{"compound": "β-Ag2Te", "space_group": "P21/c", "system": "(010) surface, 6.6 Å film", "method": "revPBE", "ionization energy [eV]": 4.63}
{"compound": "6H-cadmium iodide", "space_group": "P3m1", "system": "two-dimensional (2D) nanosheet, 4L", "method": "r2SCAN+D4", "ionization energy [eV]": 6.57}
{"compound": "yttrium indium phosphide YInP₂", "space_group": "R3̄m", "system": "(112̄0)-oriented surface, 4.0 Å thin film", "method": "GGA-PBE", "ionization energy [eV]": 4.79}
{"compound": "w-BN", "space_group": "P63mc", "system": "(11-20) surface, 5.1 Å film", "method": "revPBE", "ionization energy [eV]": 6.44}
{"compound": "CuPt-ordered In₀.₅Ga₀.₅Sb", "system": "(112̄0)-oriented surface, 4.5 Å thin film", "method": "GGA-PBE", "ionization energy [eV]": 4.69}
{"compound": "ordered Ga₀.₄Al₀.₆P₀.₆As₀.₄", "space_group": "Imm2", "system": "(100)-oriented surface, 7.9 Å thin film", "method": "PBE0@PBE", "ionization energy [eV]": 6.23}
{"compound": "AgLi₃PCl", "space_group": "R3m", "system": "(112̄0)-oriented surface, 14.2 Å thin film", "method": "HSE06@PBE", "ionization energy [eV]": 4.92}
{"compound": "M'-YTaO4", "space_group": "P2/c", "system": "(010) surface, 10.8 Å film", "method": "GGA-PBEsol", "ionization energy [eV]": 7.62}
{"compound": "ordered PtS₀.₅Se₁.₅", "space_group": "P2/m", "system": "two-dimensional (2D) nanosheet, 1L", "method": "rev-vdW-DF2", "ionization energy [eV]": 5.99}
{"compound": "ordered ZnS₀.₄Te₀.₆", "space_group": "R3m", "system": "(112̄0)-oriented surface, 8.2 Å thin film", "method": "r²SCAN", "ionization energy [eV]": 5.69}
{"compound": "rhombohedral GeSe", "space_group": "R3m", "system": "sheet, 2 layers", "method": "DFT-LDA", "remark": "doubtful", "ionization energy [eV]": 5.04, "measured": "GeSe (orthorhombic (GeS-type, Pnma)): ionisation energy = 5.47 eV (photoemission)"}
{"compound": "ordered Cd₀.₅Hg₀.₅Cl₂", "space_group": "C2/m", "system": "two-dimensional (2D) nanosheet, 2L", "method": "HSEsol", "ionization energy [eV]": 8.59}
{"compound": "antifluorite lithium selenide", "system": "(110)-oriented surface, 12.8 Å thin film", "method": "GGA-PBE", "ionization energy [eV]": 5.27}
{"compound": "ordered Zn₀.₅Cd₀.₅O", "space_group": "P4/mmm", "system": "(110)-oriented surface, 4.6 Å thin film", "method": "r²SCAN", "ionization energy [eV]": 4.75}
{"compound": "Ga₃PSb₂", "space_group": "I4̄m2", "system": "(100)-oriented surface, 6.3 Å thin film", "method": "HSE", "remark": "doubtful: the step to a band edge, which was taken from another method's bands, may not hold here", "ionization energy [eV]": 4.98}
{"compound": "hafnium tin sulfide HfSnS₄", "system": "(110)-oriented slab, thickness ≈ 8 Å, indexed as {100} in the underlying cubic cell, Te substituted for the outermost S", "method": "GGA-PBE", "ionization energy [eV]": 5.44}
{"compound": "orthorhombic germanium monosulfide", "system": "two-dimensional (2D) nanosheet, 4L", "method": "rev-vdW-DF2", "ionization energy [eV]": 5.10, "measured": "GeS (orthorhombic (GeS-type, Pnma)): ionisation energy = 5.7 eV (photoemission)"}
{"compound": "ZnBi intermetallic", "space_group": "Pbca", "system": "(001)-oriented surface, 8.3 Å thin film", "method": "GGA-PBEsol", "ionization energy [eV]": 4.13}
{"compound": "ZnCdPF", "space_group": "P6̄m2", "system": "(112̄0)-oriented surface, 8.1 Å thin film", "method": "DFT-LDA", "ionization energy [eV]": 5.39}
{"compound": "monoclinic indium monoselenide", "system": "two-dimensional (2D) nanosheet, 4L", "method": "PBE+D3", "ionization energy [eV]": 5.46}
{"compound": "diamond cubic Si", "space_group": "Fd-3m", "system": "(001) surface, 5.5 Å film, hydrogen-capped", "method": "optB86b-vdW", "ionization energy [eV]": 5.52}
{"compound": "ZrSiC2", "space_group": "R3m", "system": "(11-20) surface, 9.9 Å film", "method": "GGA-PBEsol", "ionization energy [eV]": 3.33}
{"compound": "SnGe₂N₄", "space_group": "P2₁/m", "system": "(010)-oriented surface, 8.0 Å thin film", "method": "PBEsol+D3(BJ)", "ionization energy [eV]": 5.79}
{"compound": "antimony sulfide", "space_group": "P3̄m1", "system": "two-dimensional (2D) nanosheet, 1L", "method": "HSE06@PBE", "ionization energy [eV]": 6.07}
{"compound": "ordered Cd₀.₅Zn₀.₅Te", "space_group": "P3m1", "system": "(112̄0)-oriented surface, 6.6 Å thin film", "method": "r2SCAN+D3(BJ)", "ionization energy [eV]": 5.70}
{"compound": "Cd₄BeSe₂Te₃", "space_group": "Cm", "system": "(010)-oriented surface, 8.7 Å thin film", "method": "r²SCAN", "ionization energy [eV]": 5.78}
{"compound": "PtSeTe", "space_group": "P3m1", "system": "(112̄0)-oriented surface, 3.9 Å thin film", "method": "GGA-PBEsol", "ionization energy [eV]": 4.21}
{"compound": "NbAlN₂Br₂", "space_group": "Pm", "system": "two-dimensional (2D) nanosheet, 2L", "method": "rSCAN", "remark": "doubtful", "ionization energy [eV]": 5.68}
{"compound": "wurtzite GaAs", "space_group": "P63mc", "system": "(10-10) surface, 10.3 Å film", "method": "DFT-LDA", "ionization energy [eV]": 5.09, "measured": "GaAs (F-43m): ionisation energy = 5.4 eV"}
{"compound": "HfSSe", "space_group": "P3m1", "system": "two-dimensional (2D) nanosheet, 2L", "method": "GGA-PBE", "remark": "doubtful", "ionization energy [eV]": 5.99}
{"compound": "indium antimonide", "system": "(110)-oriented surface, 11.4 Å thin film", "method": "RPBE", "ionization energy [eV]": 4.28, "measured": "ionisation energy = 4.77 eV (single crystal, (110) face, photoelectric threshold)"}
{"compound": "AlIn₂Sb₂As", "space_group": "P3m1", "system": "(112̄0)-oriented surface, 6.6 Å thin film", "method": "GGA-PBEsol", "ionization energy [eV]": 4.87}